DFT results

HSE12s predicts that hexagonal TiAgIn (space group P63/mmc) has a theoretical energy band gap of 0.00 eV.

DFT-LDA predicts that a neutral Hf vacancy in tetragonal ordered Hf0.5Zr0.5O2 (space group I41/a) (24 atoms/cell) has a theoretical largest Eg near the Fermi energy of 3.369 eV and a theoretical energy separation between the highest filled and lowest empty states of 0.000 eV.

DFT (r2SCAN) gives triclinic Lu3CuO6 (space group P-1) a mean atomic volume of 12.3 Å³/atom.

hybrid DFT (HSE06) gives a Pb-for-Al substitution in tetragonal BeGaAlSe4 (space group I-4) (site fraction 1/8) (remark: doubtful) a total spin magnetic moment of the cell of 1 μ_B.

hybrid DFT (HSE06) gives an As-for-P substitution in triclinic ZnFePO5 (space group P-1) (site fraction 1/4) (remark: doubtful) a theoretical largest Eg near the Fermi energy of 3.414 eV.

PET-OMat-S (machine-learned potential) predicts that the (101) surface of theta-Al2Cu (space group I4/mcm) (5.6 Å film) has a surface energy of 1.07 J/m^2.

hybrid DFT (HSE06) predicts that a neutral O vacancy (site 3 of 8) in SrCa3Sn4O12 (space group Pm) (40-atom cell) has a theoretical largest Eg near the Fermi energy of 1.997 eV and a theoretical energy separation between the highest filled and lowest empty states of 1.997 eV.

rVV10 gives UAsS (space group P4/nmm) a mean atomic volume of 21.5 Å³/atom. Measurements on it find a volume of 20.18 Å³/atom (diffraction).

hybrid DFT (HSE06) gives M'-DyTaO4(010) surface (film 10.9 angstroms in thickness) (remark: not the ground state) a net spin moment of 0.83 μB per atom.

DFT (PBEsol) predicts that Heusler ZrCo2Al(110) surface (film 6.4 angstroms in thickness) has a net spin moment of 0.00 μB per atom.

hybrid DFT (HSE06) predicts that tetragonal Sc4CNO2(100) surface (space group I4/mmm) (film 6.7 angstroms in thickness) (remark: doubtful: it includes the strain energy of another functional's geometry) has a surface energy of 1.20 J/m^2.

hybrid DFT (HSE06) predicts that a Sr-for-La substitution (11-fold site) in monoclinic La5Ni5Cu2 (space group C2/m) (site fraction 1/15) has a substitutional energy of 0.94 eV.

DFT (PBEsol) gives a film with its surfaces parallel to the (001) planes of YMnGe (thickness ≈ 14 Å, indices referred to the ordered cell, La substituted for the outermost Y) a vacuum work function of 2.49 eV.

hybrid DFT (HSE06) predicts that orthorhombic KSnH(100) surface (space group Ama2) (film 7.0 angstroms in thickness) has an electron affinity (EA) of 1.41 eV.

r²SCAN+rVV10+SOC predicts that orthorhombic TaMoB(001) surface (space group Cmcm) (film 6.3 angstroms in thickness) has a mean density of states in a window of roughly ±0.2 eV centred on EF of 0.503 states/eV per atom.

hybrid DFT (HSE06) predicts that an Au-for-Pd substitution in orthorhombic Ba4PdAg3 (space group Pmm2) (site fraction 1/4) has a substitutional energy of -0.09 eV.

hybrid DFT (HSE06) gives trigonal Pd4Cu3Ga2(10-10) surface (space group P-3m1) (film 3.6 angstroms in thickness) (remark: doubtful: it includes the strain energy of another functional's geometry) a surface energy of 1.50 J/m^2.

DFT (r2SCAN) gives a neutral Ti vacancy in tetragonal ordered Zr0.5Ti0.5Fe (space group P4/mmm) (32 atoms/cell) (remark: doubtful: the result may have an error that comes from the set-up or the analysis) an average outward displacement of the defect's nearest neighbors of 0.071 Å.

r²SCAN+rVV10 predicts that neutral interstitial S in monoclinic ordered Hf0.5Ti0.5S2 (space group P21/m) (vs. pure elements, 36 atoms/cell) (remark: doubtful: it includes the strain energy of another functional's geometry) has a defect formation enthalpy ΔHf of 1.08 eV.

r²SCAN+SOC predicts that a Pb-for-In substitution in cubic Mg7In (space group Fm-3m) (site fraction 1/8) (remark: doubtful: it includes the strain energy of another functional's geometry) has a substitutional energy of 0.13 eV.

PET-OMat-S (machine-learned potential) predicts that rhombohedral Sc4Y4As4Bi3Sb (space group R3m) has an E_f of -1.12 eV per atom.

DFT (r2SCAN) predicts that a neutral Al vacancy (site 1 of 5) in rhombohedral Al5PAs2Sb2 (space group R3m) (40 atoms/cell) has an average outward displacement of the defect's nearest neighbors of -0.155 Å and a maximum host-atom displacement of 0.366 Å.

r²SCAN+SOC predicts that a neutral Sb-on-As antisite (site 2 of 3) in triclinic GaAlAsSb (space group P1) (vs. pure elements, 36 atoms/cell) (remark: doubtful: it includes the strain energy of another functional's geometry) has a defect formation enthalpy ΔHf of 0.55 eV.

DFT (r2SCAN) predicts that DyBiV2O8 (space group I-4m2) has an E_f of -2.70 eV per atom.